{"formula": "monoclinic SbTeSe3", "sg": "P2_1/m, #11", "case": "1.5 GPa", "xc": "PBEsol", "remark": "doubtful: the cell's symmetry or starting geometry may have kept it from a lower structure", "volume per atom [Å3/atom]": 27.2}
{"formula": "tetragonal ordered Ti5Zn4In0.5Ga0.5", "sg": "I4/mmm, #139", "xc": "PBEsol", "volume per atom [Å3/atom]": 15.2}
{"formula": "rhombohedral GeZrO3", "sg": "R3m, #160", "xc": "r2SCAN-L", "volume per atom [Å3/atom]": 14.4}
{"formula": "orthorhombic intermetallic LaYMnRh2", "sg": "Imm2, #44", "xc": "SevenNet-l3i5 (machine-learned potential)", "volume per atom [Å3/atom]": 21.3}
{"formula": "rhombohedral ordered CdS0.2Se0.2Te0.6", "sg": "R3m, #160", "xc": "PBEsol", "volume per atom [Å3/atom]": 31.1}
{"formula": "tetragonal niobium arsenide NbAs", "sg": "I4_1md, #109", "case": "-0.75% uniaxial deformation along [110]", "observed": "unstrained NbAs (I41md): volume 17.39 Å³/atom (diffraction)", "xc": "PET-OMat-S (machine-learned potential)", "volume per atom [Å3/atom]": 17.8}
{"formula": "hexagonal intermetallic Y3Au2Ag3", "sg": "P-62m, #189", "case": "+3% uniaxial deformation along [11-20]", "xc": "SevenNet-l3i5 (machine-learned potential)", "volume per atom [Å3/atom]": 23.4}
{"formula": "tetragonal Y2SiCrO8", "sg": "I-4, #82", "case": "2 GPa", "xc": "r2SCAN", "volume per atom [Å3/atom]": 11.2}
{"formula": "orthorhombic intermetallic RuIrCu2Al2", "sg": "Fmm2, #42", "xc": "PET-OMat-S (machine-learned potential)", "volume per atom [Å3/atom]": 13.9}
{"formula": "tetragonal zircon BiVO4", "sg": "I4_1/amd, #141", "case": "(001) in-plane biaxial strain of +2.4%", "observed": "unstrained BiVO4 (I41/amd): volume 14.63 Å³/atom (diffraction)", "xc": "PBEsol", "volume per atom [Å3/atom]": 14.7}
{"formula": "ScTaO4", "sg": "Cmmm", "case": "+1% uniaxial strain along [010]", "xc": "PBEsol", "volume per atom [Å3/atom]": 11.9}
{"formula": "orthorhombic mercury arsenide HgAs2", "sg": "Pna2_1, #33", "xc": "PBEsol", "volume per atom [Å3/atom]": 27.1}
{"formula": "rhombohedral intermetallic ZrNb3Co", "sg": "R3m, #160", "xc": "PET-OMat-S (machine-learned potential)", "volume per atom [Å3/atom]": 17.3}
{"formula": "monoclinic C26H16O2", "sg": "P2_1/c, #14", "case": "(010) in-plane biaxial strain of +1%", "observed": "unstrained C26H16O2 (P21/c): volume 10.26 Å³/atom (296 K, diffraction)", "xc": "HSE06+D3(BJ)", "remark": "doubtful: the cell isn't fully relaxed", "volume per atom [Å3/atom]": 9.9}
{"formula": "triclinic vanadium chromium boride VCrB2", "sg": "P-1, #2", "xc": "SevenNet-0 (machine-learned potential)", "volume per atom [Å3/atom]": 8.7}
{"formula": "orthorhombic intermetallic NbAg2", "sg": "Immm, #71", "xc": "PET-OMat-S (machine-learned potential)", "volume per atom [Å3/atom]": 17.6}
{"formula": "hexagonal ruthenium gallium germanide Ru3GaGe2", "sg": "P6_3/mmc, #194", "xc": "PBEsol", "volume per atom [Å3/atom]": 16.4}
{"formula": "hexagonal chromium gallium carbide Cr3GaC2", "sg": "P6_3/mmc, #194", "xc": "PBEsol", "volume per atom [Å3/atom]": 10.0}
{"formula": "rhombohedral lead cadmium telluride Pb3CdTe4", "sg": "R-3m, #166", "case": "(0001) in-plane biaxial strain of -1.2%", "xc": "r2SCAN", "volume per atom [Å3/atom]": 32.7}
{"formula": "rhombohedral FeCuSb2O6", "sg": "R3, #146", "xc": "PET-OMat-S (machine-learned potential)", "volume per atom [Å3/atom]": 14.1}
{"formula": "tetragonal copper nickel oxide CuNiO2", "sg": "I4_122, #98", "xc": "r2SCAN", "volume per atom [Å3/atom]": 10.2}
{"formula": "monoclinic W3PtS6Se2", "sg": "C2/m, #12", "xc": "r2SCAN+rVV10", "volume per atom [Å3/atom]": 19.5}
{"formula": "hexagonal intermetallic LaPt2Ga", "sg": "P6_3/mmc, #194", "xc": "SevenNet-0 (machine-learned potential)", "volume per atom [Å3/atom]": 21.1}
{"formula": "triclinic C7H9NO2S", "sg": "P1, #1", "case": "1 GPa", "observed": "C7H9NO2S (P1) at ambient pressure: volume 10.14 Å³/atom (295 K, diffraction)", "xc": "rVV10", "remark": "doubtful: the cell isn't fully relaxed", "volume per atom [Å3/atom]": 9.0}